Relaxed structures from a DFT study of Al on C's site in Si2CN4 (Aea2)

They can include metastable forms and reference structures, such as a clean host or a free molecule. Learned potentials proposed many of the starting structures, and made any amorphous part.

A periodic cell (AlC11N48Si24, charge -1), relaxed in r2SCAN with forces of up to 0.20 eV/Å left:
84
Lattice="10.9346 0 0 5.4673 -6.963 -7.2743 5.4673 6.963 -7.2743" pbc="T T T"
Al 10.964 0.005 -14.416
C 16.411 -0.022 -14.333
N 19.308 -1.237 -11.893
C 13.66 -0.004 -11.915
C 19.141 -0.041 -11.897
N 13.463 1.186 -11.944
N 13.862 -1.189 -11.83
N 18.961 1.149 -11.839
Si 13.151 -4.18 -9.706
Si 7.625 -4.131 -9.685
Si 10.418 -2.858 -9.726
Si 15.833 -2.79 -9.724
Si 11.458 2.813 -9.728
Si 16.977 2.769 -9.717
Si 14.24 4.088 -9.694
Si 8.732 4.151 -9.707
N 10.728 -1.211 -9.48
N 15.969 -1.128 -9.502
C 10.936 -0.023 -9.512
C 16.406 -0.009 -9.503
N 16.84 1.112 -9.452
N 11.141 1.166 -9.488
N 11.642 -3.798 -8.952
N 8.919 -3.249 -8.962
N 14.355 -3.221 -8.95
N 12.959 3.193 -8.963
N 15.698 3.592 -8.95
N 10.237 3.756 -8.952
N 17.11 -3.602 -8.947
N 7.519 3.209 -8.949
Si 11.492 -4.163 -7.278
Si 5.886 -3.976 -7.257
Si 8.744 -2.848 -7.293
Si 14.169 -2.767 -7.291
Si 7.701 2.746 -7.293
Si 13.139 2.814 -7.29
Si 15.985 3.968 -7.26
Si 10.39 4.119 -7.278
N 13.474 -1.221 -7.186
C 8.372 -0.012 -7.153
N 8.378 1.193 -7.194
N 8.401 -1.213 -7.063
C 13.506 -0.017 -7.14
N 11.117 -5.793 -7.026
N 13.504 1.185 -7.044
N 10.769 5.749 -7.035
N 16.044 -5.357 -6.919
N 5.827 5.352 -6.94
N 13.01 -3.815 -6.531
N 7.48 -3.729 -6.546
N 10.255 -3.216 -6.531
N 15.724 -2.771 -6.542
N 6.148 2.765 -6.541
N 11.623 3.169 -6.53
N 14.391 3.717 -6.544
N 8.869 3.78 -6.531
Si 13.154 -4.186 -4.864
Si 7.631 -4.136 -4.892
Si 10.402 -2.855 -4.855
Si 11.472 2.803 -4.854
Si 8.727 4.146 -4.864
Si 14.236 4.097 -4.881
Si 4.913 -2.751 -4.835
Si 6.028 2.723 -4.837
N 10.784 -1.222 -4.601
C 10.931 -0.025 -4.634
N 11.076 1.173 -4.605
N 5.283 -1.201 -4.279
C 5.473 -0.015 -4.338
N 5.663 1.171 -4.282
N 6.132 -3.77 -4.125
N 11.628 -3.823 -4.12
N 3.408 -3.195 -4.107
N 8.878 -3.201 -4.112
N 13 3.136 -4.109
N 7.534 3.161 -4.107
N 4.808 3.738 -4.125
N 10.25 3.779 -4.121
N 2.972 -1.155 -2.225
C 2.661 0.006 -2.177
C 8.268 -0.04 -2.193
N 8.006 1.135 -2.218
N 8.555 -1.213 -2.104
N 2.315 1.164 -2.059

A periodic cell (AlC11N48Si24, charge +1, atomic moments summing to 1.3 μB), relaxed in r2SCAN with forces of up to 0.11 eV/Å left:
84
Lattice="10.9346 0 0 5.4673 -6.963 -7.2743 5.4673 6.963 -7.2743" pbc="T T T"
C 16.387 0.025 -14.326
N 19.25 -1.237 -11.96
N 13.843 -1.108 -11.857
C 19.12 -0.039 -11.928
N 18.985 1.159 -11.862
C 13.723 0.091 -11.83
N 13.621 1.293 -11.734
Si 7.696 -4.127 -9.706
Si 13.091 -4.055 -9.701
Si 10.387 -2.755 -9.704
Si 15.852 -2.815 -9.702
Si 16.982 2.748 -9.695
Si 11.468 2.898 -9.693
Si 8.706 4.156 -9.688
Si 14.297 4.181 -9.64
N 10.708 -1.109 -9.491
C 10.949 0.074 -9.478
N 16.072 -1.194 -9.352
C 16.392 -0.036 -9.417
N 16.705 1.123 -9.409
N 11.194 1.255 -9.409
N 17.127 -3.706 -8.964
N 11.615 -3.698 -8.925
N 14.375 -3.272 -8.919
N 8.89 -3.147 -8.936
N 7.535 3.148 -8.929
N 12.963 3.374 -8.927
N 15.746 3.652 -8.903
N 10.235 3.842 -8.945
N 16.37 -5.685 -7.598
Si 5.982 -4.115 -7.3
Si 11.442 -4.114 -7.259
Si 8.712 -2.823 -7.252
Si 14.195 -2.85 -7.252
Si 7.745 2.752 -7.265
Si 13.08 2.791 -7.296
Si 10.389 4.179 -7.262
C 13.605 -0.043 -7.154
N 13.397 1.142 -7.236
Si 15.904 3.87 -7.191
N 11.033 -5.739 -7.073
N 13.8 -1.226 -7.037
C 8.295 -0.018 -7.031
N 8.34 1.188 -7.05
N 10.822 5.787 -6.985
N 8.265 -1.222 -6.946
N 5.23 5.472 -6.678
N 7.503 -3.825 -6.512
N 12.97 -3.815 -6.512
N 10.234 -3.15 -6.493
N 15.715 -3.172 -6.498
N 6.199 2.916 -6.498
N 11.59 3.173 -6.524
N 14.361 3.602 -6.497
N 8.863 3.843 -6.52
Si 14.208 4.102 -4.86
Si 8.731 4.226 -4.851
Si 13.132 -4.179 -4.837
Si 7.684 -4.083 -4.813
Si 4.911 -2.806 -4.832
Si 10.431 -2.782 -4.825
Si 6.024 2.771 -4.788
Si 11.449 2.84 -4.841
N 10.927 -1.186 -4.565
C 10.974 0.022 -4.593
N 5.214 -1.173 -4.548
C 5.469 0 -4.494
N 11.019 1.226 -4.528
N 5.734 1.17 -4.357
N 11.609 -3.82 -4.09
N 6.159 -3.736 -4.091
N 3.403 -3.195 -4.085
N 8.877 -3.02 -4.063
N 7.523 3.25 -4.086
N 12.977 3.164 -4.103
N 4.779 3.757 -4.089
N 10.245 3.837 -4.106
N 7.856 1.163 -2.272
C 2.712 0.011 -2.194
C 8.337 0.094 -2.16
N 2.618 1.212 -2.169
N 2.765 -1.197 -2.149
N 8.984 -0.97 -1.897
Al 10.346 -0.328 -0.68

A periodic cell (AlC11N48Si24, charge +1, atomic moments summing to 1.3 μB), relaxed in r2SCAN with forces of up to 0.13 eV/Å left:
84
Lattice="10.9346 0 0 5.4673 -6.963 -7.2743 5.4673 6.963 -7.2743" pbc="T T T"
C 16.449 -0.078 -14.261
C 13.581 -0.09 -11.961
N 13.418 1.103 -11.984
N 13.729 -1.288 -11.89
N 19.383 -1.22 -11.879
C 19.2 -0.03 -11.828
N 19.022 1.163 -11.744
Si 14.175 3.988 -9.774
Si 13.232 -4.218 -9.657
Si 7.706 -4.117 -9.663
Si 10.508 -2.894 -9.681
Si 15.889 -2.748 -9.717
Si 11.463 2.746 -9.716
Si 16.961 2.857 -9.712
Si 8.771 4.176 -9.686
N 16.058 -1.096 -9.483
C 11.046 -0.096 -9.469
C 16.324 0.078 -9.469
N 11.103 1.11 -9.495
N 10.999 -1.302 -9.385
N 16.563 1.257 -9.394
N 7.518 3.243 -8.951
N 15.688 3.807 -8.99
N 11.69 -3.967 -8.943
N 17.164 -3.591 -8.94
N 8.979 -3.195 -8.944
N 14.415 -3.224 -8.924
N 12.984 3.101 -8.939
N 10.267 3.722 -8.943
Al 15.24 -6.375 -7.791
N 15.814 5.899 -7.509
Si 6.034 -3.887 -7.261
Si 8.843 -2.769 -7.282
Si 14.19 -2.798 -7.258
Si 13.158 2.756 -7.251
Si 7.657 2.858 -7.286
Si 10.442 4.065 -7.265
Si 15.814 4.204 -7.308
Si 11.533 -4.241 -7.237
N 8.546 -1.122 -7.059
C 13.561 -0.061 -7.055
C 8.212 0.039 -7.077
N 13.537 -1.269 -7.046
N 13.556 1.14 -7.007
N 7.866 1.196 -7.045
N 10.853 5.689 -7.015
N 11.131 -5.844 -6.902
N 5.331 -5.352 -6.804
N 13.091 -3.924 -6.522
N 7.572 -3.683 -6.542
N 10.347 -3.195 -6.54
N 15.753 -2.896 -6.511
N 11.646 3.094 -6.5
N 6.185 3.365 -6.518
N 8.933 3.716 -6.515
N 14.374 3.708 -6.495
Si 7.664 -4.21 -4.91
Si 10.439 -2.863 -4.86
Si 6.032 2.825 -4.882
Si 13.205 -4.181 -4.814
Si 4.974 -2.752 -4.793
N 5.591 1.203 -4.802
Si 11.504 2.776 -4.813
Si 8.755 4.079 -4.846
Si 14.248 4.096 -4.827
C 5.471 0.02 -4.619
C 10.909 -0.033 -4.56
N 10.681 -1.218 -4.536
N 11.103 1.158 -4.495
N 5.355 -1.159 -4.378
N 6.187 -3.785 -4.103
N 11.678 -3.785 -4.111
N 8.936 -3.335 -4.138
N 3.454 -3.157 -4.088
N 7.581 3.023 -4.074
N 13.028 3.141 -4.077
N 4.841 3.756 -4.079
N 10.284 3.784 -4.099
N 8.151 -1.288 -2.482
C 8.205 -0.13 -2.272
N 3.003 -1.145 -2.139
C 2.727 0.029 -2.115
N 2.436 1.2 -2.031
N 8.425 1.058 -1.861

A periodic cell (AlC11N48Si24, atomic moments summing to 0.7 μB), relaxed in r2SCAN with forces of up to 0.29 eV/Å left:
84
Lattice="10.9346 0 0 5.4673 -6.963 -7.2743 5.4673 6.963 -7.2743" pbc="T T T"
C 16.369 0.031 -14.31
N 13.59 -1.004 -12.47
N 19.326 -1.143 -11.988
C 13.632 0.159 -12.018
C 19.171 0.052 -11.942
N 19.011 1.25 -11.832
N 13.612 1.312 -11.724
N 15.625 -3.005 -11.405
Si 7.621 -4.125 -9.76
Si 13.125 -4.108 -9.719
Si 10.366 -2.846 -9.732
Si 15.859 -2.812 -9.683
Si 11.391 2.826 -9.695
Si 16.886 2.814 -9.723
Si 14.148 4.173 -9.65
Si 8.646 4.212 -9.649
N 10.702 -1.192 -9.545
C 10.832 0.008 -9.513
C 16.418 -0.017 -9.461
N 16.572 1.174 -9.512
N 16.266 -1.209 -9.357
N 10.96 1.208 -9.433
N 11.611 -3.762 -8.953
N 17.061 -3.832 -8.969
N 8.867 -3.238 -8.955
N 14.336 -3.156 -8.955
N 7.461 3.168 -8.962
N 12.913 3.161 -8.953
N 10.192 3.858 -8.966
N 15.644 3.707 -8.947
Si 6.09 -4.326 -7.268
Si 11.452 -4.106 -7.269
Si 14.239 -2.873 -7.264
Si 8.734 -2.804 -7.29
Si 7.647 2.749 -7.299
Si 13.034 2.747 -7.282
Si 15.837 3.946 -7.25
Si 10.344 4.182 -7.287
N 6.365 -5.922 -7.089
N 8.426 -1.165 -7.133
C 8.342 0.027 -7.131
N 8.306 1.231 -7.081
N 11.073 -5.74 -7.025
N 13.997 -1.216 -6.965
C 13.638 -0.065 -7.033
N 13.276 1.088 -7.049
N 10.711 5.802 -6.983
Al 6.909 6.391 -6.922
N 5.543 5.35 -6.687
N 8.798 3.83 -6.579
N 12.96 -3.76 -6.519
N 7.506 -3.629 -6.47
N 15.701 -3.392 -6.517
N 10.242 -3.135 -6.519
N 6.096 2.853 -6.541
N 11.53 3.188 -6.54
N 14.287 3.649 -6.539
Si 4.911 -2.846 -4.888
Si 11.368 2.92 -4.851
Si 8.642 4.25 -4.927
Si 14.17 4.162 -4.906
Si 13.115 -4.096 -4.835
Si 7.652 -4.008 -4.824
Si 10.385 -2.73 -4.846
N 5.361 -1.216 -4.79
Si 5.971 2.745 -4.826
N 10.803 -1.101 -4.629
C 5.548 -0.042 -4.601
C 10.88 0.105 -4.6
N 10.963 1.308 -4.511
N 5.755 1.128 -4.36
N 6.117 -3.773 -4.08
N 11.585 -3.735 -4.106
N 3.363 -3.045 -4.078
N 8.86 -3.043 -4.076
N 7.46 3.31 -4.106
N 12.89 3.292 -4.126
N 4.709 3.699 -4.115
N 2.628 1.167 -2.512
N 8.063 1.224 -2.256
C 2.661 0.027 -2.172
C 8.192 0.027 -2.166
N 8.315 -1.168 -2.028
N 2.66 -1.142 -1.725

A periodic cell (AlC11N48Si24, charge -3), relaxed in r2SCAN with forces of up to 0.13 eV/Å left:
84
Lattice="10.9346 0 0 5.4673 -6.963 -7.2743 5.4673 6.963 -7.2743" pbc="T T T"
C 16.366 0.008 -14.346
Al 11.742 -0.101 -13.526
C 13.299 0.052 -12.235
N 19.346 -1.231 -11.93
C 19.117 -0.05 -11.912
N 13.938 -1.023 -11.777
N 18.864 1.129 -11.814
N 13.624 1.25 -11.742
Si 7.64 -4.115 -9.703
Si 13.142 -4.123 -9.719
Si 10.398 -2.861 -9.731
Si 15.856 -2.797 -9.695
Si 11.445 2.829 -9.732
Si 16.9 2.824 -9.689
Si 8.698 4.13 -9.703
Si 14.195 4.152 -9.663
N 10.756 -1.207 -9.575
C 10.918 -0.01 -9.57
C 16.382 0.005 -9.451
N 11.053 1.188 -9.506
N 16.577 1.191 -9.46
N 16.228 -1.185 -9.349
N 17.089 -3.742 -8.957
N 11.632 -3.766 -8.933
N 8.894 -3.181 -8.947
N 14.345 -3.178 -8.938
N 7.483 3.183 -8.944
N 12.937 3.192 -8.945
N 10.21 3.766 -8.948
N 15.694 3.759 -8.915
Si 11.459 -4.14 -7.264
Si 8.725 -2.808 -7.268
Si 14.195 -2.843 -7.261
Si 7.684 2.773 -7.271
Si 13.065 2.783 -7.284
Si 10.337 4.148 -7.272
Si 5.965 -4.18 -7.244
N 8.441 1.249 -7.177
Si 15.939 4.008 -7.178
C 13.484 -0.067 -7.08
C 8.413 0.043 -7.129
N 13.274 1.117 -7.091
N 10.782 5.773 -7.086
N 11.033 -5.757 -7.031
N 5.506 -5.686 -6.952
N 13.649 -1.257 -7.005
N 8.429 -1.156 -7.035
N 6.119 2.712 -6.569
N 12.987 -3.85 -6.518
N 7.501 -3.687 -6.513
N 10.256 -3.154 -6.519
N 15.72 -3.034 -6.535
N 11.566 3.197 -6.52
N 14.342 3.607 -6.527
N 8.819 3.853 -6.527
N 5.583 5.307 -6.463
Si 7.675 -4.176 -4.851
Si 4.901 -2.804 -4.853
Si 14.23 4.085 -4.895
Si 13.104 -4.195 -4.837
Si 10.376 -2.797 -4.832
Si 6.043 2.736 -4.848
Si 11.413 2.875 -4.832
Si 8.664 4.349 -4.844
N 10.814 -1.169 -4.604
C 10.933 0.033 -4.609
N 11.064 1.23 -4.563
N 5.114 -1.165 -4.487
C 5.477 -0.018 -4.442
N 5.831 1.127 -4.31
N 11.598 -3.771 -4.094
N 6.144 -3.711 -4.098
N 3.394 -3.238 -4.096
N 8.86 -3.087 -4.084
N 7.511 3.243 -4.102
N 12.946 3.214 -4.107
N 4.745 3.619 -4.086
N 10.204 3.838 -4.101
N 2.6 1.205 -2.257
N 2.86 -1.194 -2.193
C 2.721 0.006 -2.245
N 8.051 1.209 -2.196
N 8.357 -1.181 -2.066
C 8.219 0.016 -2.149

A periodic cell (AlC11N48Si24, charge -3), relaxed in r2SCAN with forces of up to 0.25 eV/Å left:
84
Lattice="10.9346 0 0 5.4673 -6.963 -7.2743 5.4673 6.963 -7.2743" pbc="T T T"
C 16.385 0.025 -14.35
Al 21.087 0.041 -13.562
C 19.529 0.007 -12.267
C 13.694 0.066 -11.898
N 13.527 1.259 -11.864
N 19.209 -1.213 -11.821
N 13.889 -1.122 -11.846
N 18.866 1.057 -11.776
Si 7.684 -4.085 -9.723
Si 13.173 -4.128 -9.714
Si 10.432 -2.838 -9.743
Si 15.893 -2.768 -9.708
Si 11.453 2.84 -9.738
Si 16.95 2.85 -9.709
Si 14.223 4.134 -9.673
Si 8.728 4.171 -9.729
C 10.935 0.003 -9.565
N 11.043 1.206 -9.551
N 10.842 -1.198 -9.522
C 16.37 0.054 -9.459
N 16.092 -1.116 -9.445
N 16.593 1.233 -9.379
N 11.666 -3.764 -8.953
N 17.154 -3.635 -8.959
N 14.391 -3.188 -8.953
N 7.519 3.229 -8.951
N 12.969 3.157 -8.976
N 10.242 3.799 -8.962
N 8.943 -3.176 -8.95
N 15.726 3.78 -8.939
Si 5.965 -4.096 -7.271
Si 11.507 -4.127 -7.278
Si 8.775 -2.795 -7.287
Si 14.211 -2.841 -7.268
Si 7.7 2.809 -7.293
Si 13.086 2.767 -7.296
Si 10.389 4.166 -7.288
N 8.372 1.253 -7.15
Si 15.916 4.064 -7.191
N 11.01 -5.737 -7.071
C 13.449 -0.084 -7.112
C 8.389 0.048 -7.128
N 13.21 1.092 -7.143
N 10.802 5.789 -7.05
N 5.439 -5.574 -7.025
N 13.629 -1.269 -7.03
N 8.436 -1.153 -7.044
N 15.763 -2.911 -6.557
N 6.161 2.86 -6.568
N 13.029 -3.865 -6.533
N 7.534 -3.686 -6.535
N 10.298 -3.139 -6.526
N 11.587 3.193 -6.534
N 14.362 3.557 -6.534
N 8.865 3.855 -6.536
N 5.431 5.455 -6.544
Si 7.669 -4.079 -4.885
Si 4.913 -2.767 -4.863
Si 6.041 2.781 -4.862
Si 8.743 4.209 -4.86
Si 14.239 4.2 -4.911
Si 13.184 -4.309 -4.838
Si 10.439 -2.803 -4.838
Si 11.492 2.868 -4.843
N 10.783 -1.158 -4.59
C 10.929 0.041 -4.61
N 11.064 1.238 -4.577
C 5.515 0.001 -4.452
N 5.203 -1.16 -4.415
N 5.839 1.158 -4.399
N 11.65 -3.776 -4.113
N 6.166 -3.71 -4.119
N 3.419 -3.198 -4.116
N 8.905 -3.138 -4.097
N 7.543 3.235 -4.108
N 13.016 3.161 -4.133
N 4.786 3.67 -4.096
N 10.261 3.839 -4.115
N 2.921 -1.157 -2.181
C 2.732 0.037 -2.204
C 8.209 -0.004 -2.205
N 2.568 1.229 -2.19
N 8.07 1.192 -2.236
N 8.319 -1.204 -2.128

A periodic cell (AlC11N48Si24, charge -3), relaxed in r2SCAN with forces of up to 0.32 eV/Å left:
84
Lattice="10.9346 0 0 5.4673 -6.963 -7.2743 5.4673 6.963 -7.2743" pbc="T T T"
C 16.373 0.002 -14.314
N 19.389 -1.188 -11.898
C 13.655 0.047 -11.893
C 19.174 -0.002 -11.911
N 13.519 1.245 -11.922
N 13.829 -1.142 -11.794
N 18.93 1.179 -11.842
Si 7.657 -4.194 -9.687
Si 13.135 -4.172 -9.708
Si 10.4 -2.862 -9.731
Si 15.838 -2.783 -9.702
Si 11.41 2.831 -9.715
Si 16.952 2.816 -9.711
Si 14.2 4.095 -9.677
Si 8.675 4.312 -9.672
N 10.825 -1.222 -9.533
C 10.942 -0.021 -9.543
C 16.352 0.015 -9.502
N 16.744 1.15 -9.527
N 11.071 1.179 -9.491
N 15.948 -1.116 -9.427
N 17.117 -3.593 -8.965
N 8.898 -3.156 -8.966
N 14.336 -3.213 -8.953
N 7.501 3.197 -8.959
N 12.932 3.166 -8.956
N 11.625 -3.804 -8.948
N 15.665 3.63 -8.944
N 10.208 3.784 -8.947
Si 5.94 -4.122 -7.3
Si 11.456 -4.147 -7.27
Si 8.735 -2.789 -7.302
Si 14.172 -2.822 -7.284
Si 7.658 2.803 -7.293
Si 13.105 2.82 -7.274
Si 10.352 4.151 -7.285
Si 15.977 4.031 -7.241
N 13.592 -1.23 -7.11
N 8.453 -1.141 -7.062
C 13.527 -0.027 -7.096
C 8.393 0.06 -7.129
N 8.382 1.264 -7.142
N 11.048 -5.764 -6.997
N 5.495 -5.632 -7.035
N 13.431 1.174 -7.034
N 10.785 5.767 -6.994
N 5.819 5.376 -6.91
N 12.976 -3.818 -6.524
N 7.485 -3.646 -6.531
N 10.251 -3.16 -6.527
N 15.695 -3.002 -6.548
N 6.103 2.738 -6.543
N 11.583 3.188 -6.53
N 14.361 3.725 -6.546
N 8.832 3.836 -6.52
Si 7.622 -4.092 -4.897
Si 4.887 -2.791 -4.86
Si 14.223 4.12 -4.884
Si 8.693 4.193 -4.852
Si 13.14 -4.145 -4.839
Si 10.381 -2.803 -4.846
Si 6.009 2.71 -4.838
Si 11.456 2.866 -4.839
N 5.315 -1.191 -4.569
N 10.745 -1.164 -4.595
C 10.904 0.034 -4.61
N 11.04 1.232 -4.583
C 5.511 -0.018 -4.429
N 5.758 1.148 -4.236
N 6.12 -3.758 -4.109
N 11.607 -3.769 -4.116
N 3.389 -3.153 -4.09
N 8.859 -3.156 -4.101
N 7.509 3.193 -4.102
N 12.963 3.225 -4.112
N 4.781 3.707 -4.121
N 10.222 3.838 -4.115
N 2.994 -1.061 -2.187
C 8.223 -0.033 -2.177
N 2.609 1.199 -2.25
N 8.041 1.158 -2.209
N 8.402 -1.225 -2.105
C 2.286 -0.003 -1.791
Al 0.792 -0.096 -0.374

A periodic cell (AlC11N48Si24, charge -2, atomic moments summing to 0.6 μB), relaxed in r2SCAN with forces of up to 0.26 eV/Å left:
84
Lattice="10.9346 0 0 5.4673 -6.963 -7.2743 5.4673 6.963 -7.2743" pbc="T T T"
C 16.357 0.012 -14.361
Al 11.676 -0.085 -13.584
C 13.385 0.069 -12.185
N 19.401 -1.225 -11.912
N 13.889 -1.057 -11.853
C 19.121 -0.053 -11.91
N 18.823 1.116 -11.831
N 13.572 1.285 -11.814
Si 7.636 -4.124 -9.712
Si 13.155 -4.114 -9.723
Si 10.406 -2.867 -9.749
Si 15.862 -2.789 -9.706
Si 11.448 2.835 -9.74
Si 16.896 2.838 -9.708
Si 8.688 4.12 -9.717
Si 14.204 4.171 -9.67
N 10.77 -1.212 -9.596
C 10.934 -0.014 -9.596
N 11.09 1.183 -9.553
C 16.364 0.022 -9.483
N 16.507 1.215 -9.5
N 16.234 -1.172 -9.393
N 11.638 -3.776 -8.952
N 17.085 -3.736 -8.958
N 8.898 -3.189 -8.967
N 14.347 -3.143 -8.955
N 7.481 3.16 -8.96
N 12.949 3.196 -8.962
N 10.206 3.764 -8.964
N 15.703 3.783 -8.923
Si 11.466 -4.14 -7.281
Si 8.745 -2.798 -7.295
Si 14.18 -2.809 -7.276
Si 7.677 2.753 -7.289
Si 13.082 2.809 -7.292
Si 10.342 4.149 -7.293
Si 5.957 -4.129 -7.244
N 8.455 1.246 -7.189
Si 15.961 4.004 -7.187
N 8.431 -1.158 -7.06
C 8.421 0.041 -7.148
C 13.491 -0.037 -7.079
N 13.337 1.157 -7.065
N 10.744 5.78 -7.091
N 11.034 -5.755 -7.041
N 13.6 -1.236 -7.033
N 5.493 -5.618 -6.877
N 15.714 -2.982 -6.552
N 6.112 2.681 -6.58
N 12.993 -3.844 -6.535
N 7.506 -3.659 -6.532
N 10.263 -3.151 -6.534
N 11.574 3.209 -6.534
N 14.35 3.661 -6.542
N 8.822 3.835 -6.545
N 5.706 5.279 -6.503
Si 13.105 -4.202 -4.857
Si 7.657 -4.092 -4.875
Si 4.883 -2.787 -4.862
Si 10.39 -2.782 -4.852
Si 6.043 2.711 -4.859
Si 14.233 4.086 -4.896
Si 8.67 4.282 -4.876
Si 11.418 2.881 -4.849
N 10.804 -1.152 -4.624
C 10.916 0.05 -4.628
N 11.034 1.249 -4.58
N 5.065 -1.153 -4.471
C 5.476 -0.022 -4.428
N 5.877 1.107 -4.296
N 11.603 -3.759 -4.112
N 6.146 -3.685 -4.11
N 3.394 -3.252 -4.107
N 8.872 -3.093 -4.095
N 7.507 3.246 -4.112
N 12.947 3.213 -4.116
N 4.753 3.61 -4.106
N 10.206 3.86 -4.121
C 2.698 -0.006 -2.257
N 2.568 1.193 -2.253
N 2.837 -1.206 -2.212
C 8.236 0.033 -2.17
N 8.105 1.23 -2.207
N 8.348 -1.167 -2.092

A periodic cell (AlC11N48Si24, charge -2, atomic moments summing to 0.6 μB), relaxed in r2SCAN with forces of up to 0.25 eV/Å left:
84
Lattice="10.9346 0 0 5.4673 -6.963 -7.2743 5.4673 6.963 -7.2743" pbc="T T T"
C 16.383 0.024 -14.345
Al 21.136 0.037 -13.586
C 19.427 0.022 -12.188
N 19.276 -1.219 -11.887
C 13.702 0.068 -11.892
N 13.53 1.26 -11.861
N 13.894 -1.12 -11.841
N 18.879 1.112 -11.794
Si 7.685 -4.077 -9.725
Si 13.18 -4.129 -9.712
Si 10.44 -2.847 -9.742
Si 15.893 -2.768 -9.706
Si 11.452 2.836 -9.747
Si 16.95 2.862 -9.699
Si 14.216 4.144 -9.67
Si 8.734 4.18 -9.724
N 10.837 -1.201 -9.555
C 10.93 0.002 -9.585
N 11.023 1.206 -9.57
C 16.372 0.058 -9.464
N 16.107 -1.115 -9.449
N 16.603 1.238 -9.403
N 17.152 -3.64 -8.956
N 8.942 -3.163 -8.954
N 14.393 -3.184 -8.952
N 12.969 3.148 -8.979
N 7.527 3.225 -8.958
N 10.249 3.805 -8.965
N 11.669 -3.769 -8.949
N 15.73 3.799 -8.932
Si 5.966 -4.094 -7.273
Si 11.497 -4.133 -7.275
Si 8.772 -2.792 -7.286
Si 14.215 -2.843 -7.272
Si 13.069 2.741 -7.305
Si 7.713 2.805 -7.299
Si 10.394 4.168 -7.289
N 13.191 1.072 -7.153
N 8.379 1.25 -7.155
Si 15.899 4.032 -7.189
N 11.008 -5.738 -7.052
C 13.434 -0.102 -7.115
C 8.382 0.044 -7.12
N 5.422 -5.574 -7.046
N 13.613 -1.288 -7.026
N 8.417 -1.157 -7.029
N 10.811 5.787 -7.043
N 6.174 2.874 -6.564
N 13.029 -3.871 -6.534
N 7.537 -3.703 -6.539
N 10.297 -3.133 -6.526
N 15.76 -2.933 -6.548
N 11.588 3.19 -6.537
N 14.353 3.511 -6.545
N 8.869 3.857 -6.539
N 5.293 5.399 -6.416
Si 7.676 -4.08 -4.881
Si 4.917 -2.766 -4.859
Si 6.063 2.768 -4.855
Si 8.749 4.214 -4.861
Si 14.286 4.152 -4.946
Si 13.163 -4.233 -4.844
Si 10.431 -2.784 -4.841
Si 11.496 2.878 -4.844
N 10.791 -1.148 -4.582
C 10.95 0.05 -4.598
N 11.102 1.245 -4.56
C 5.524 -0.007 -4.46
N 5.192 -1.163 -4.415
N 5.864 1.145 -4.412
N 11.645 -3.761 -4.107
N 6.166 -3.715 -4.127
N 3.421 -3.199 -4.112
N 8.904 -3.129 -4.094
N 7.554 3.233 -4.106
N 13.014 3.219 -4.126
N 4.792 3.652 -4.097
N 10.267 3.847 -4.115
N 2.915 -1.15 -2.197
C 2.737 0.046 -2.225
C 8.203 -0.001 -2.192
N 2.575 1.239 -2.215
N 8.067 1.194 -2.23
N 8.317 -1.201 -2.099

A periodic cell (AlC11N48Si24, charge +3, net moment 2 μB), relaxed in HSE06 with forces of up to 0.11 eV/Å left:
84
Lattice="10.9346 0 0 5.4673 -6.963 -7.2743 5.4673 6.963 -7.2743" pbc="T T T"
C 16.162 0.102 -14.369
N 13.67 -1.135 -12.316
C 13.575 0.052 -11.967
C 19.145 0.094 -11.91
N 19.005 1.286 -11.923
N 19.281 -1.097 -11.85
N 13.487 1.21 -11.779
Si 7.65 -4.151 -9.776
Si 13.133 -4.111 -9.693
Si 10.378 -2.8 -9.719
Si 15.828 -2.758 -9.744
Si 11.437 2.818 -9.68
Si 16.867 2.817 -9.741
Si 8.657 4.111 -9.682
Si 14.183 4.216 -9.69
C 16.389 0.005 -9.511
N 16.435 1.198 -9.54
N 10.643 -1.162 -9.407
N 16.343 -1.197 -9.436
C 10.861 0.019 -9.422
N 11.077 1.2 -9.385
N 17.053 -3.797 -8.98
N 11.612 -3.748 -8.961
N 8.881 -3.288 -8.958
N 14.325 -3.067 -8.973
N 7.469 3.081 -8.969
N 12.948 3.246 -8.964
N 10.204 3.828 -8.97
N 15.697 3.811 -8.96
Si 11.485 -4.077 -7.292
Si 6.046 -3.721 -7.318
Si 8.748 -2.859 -7.303
Si 14.148 -2.681 -7.301
Si 7.593 2.661 -7.306
Si 13.13 2.943 -7.285
Si 15.933 4.121 -7.284
Si 10.346 4.228 -7.323
N 11.17 -5.786 -7.051
N 8.262 -1.263 -7.075
N 10.097 5.969 -7.095
N 6.375 6.728 -7.122
N 13.903 -1.043 -7.028
C 8.226 -0.065 -7.048
C 13.654 0.136 -7.016
N 8.191 1.136 -6.97
N 13.41 1.309 -6.951
Al 8.024 5.731 -7.048
N 5.909 5.566 -6.944
N 8.723 3.884 -6.619
N 14.37 3.922 -6.556
N 7.502 -3.836 -6.515
N 12.966 -3.676 -6.538
N 10.221 -3.205 -6.525
N 15.666 -3.137 -6.506
N 6.086 2.975 -6.539
N 11.602 3.4 -6.539
Si 13.106 -4.068 -4.864
Si 10.377 -2.748 -4.861
Si 11.433 2.903 -4.894
Si 8.653 4.144 -4.851
Si 14.191 4.252 -4.87
Si 7.631 -4.084 -4.794
Si 4.905 -2.769 -4.794
Si 5.937 2.785 -4.83
N 10.729 -1.104 -4.694
C 10.883 0.087 -4.724
N 11.036 1.28 -4.716
N 5.381 -1.184 -4.582
C 5.477 0.01 -4.523
N 5.58 1.197 -4.401
N 6.098 -3.801 -4.095
N 11.592 -3.719 -4.117
N 3.359 -3.059 -4.091
N 8.855 -3.112 -4.105
N 7.465 3.208 -4.101
N 12.946 3.255 -4.138
N 4.755 3.828 -4.122
N 10.184 3.863 -4.147
N 2.458 1.09 -2.402
C 2.58 -0.058 -2.175
C 8.241 0.069 -2.16
N 8.378 -1.121 -2.138
N 8.105 1.262 -2.123
N 2.706 -1.245 -1.792
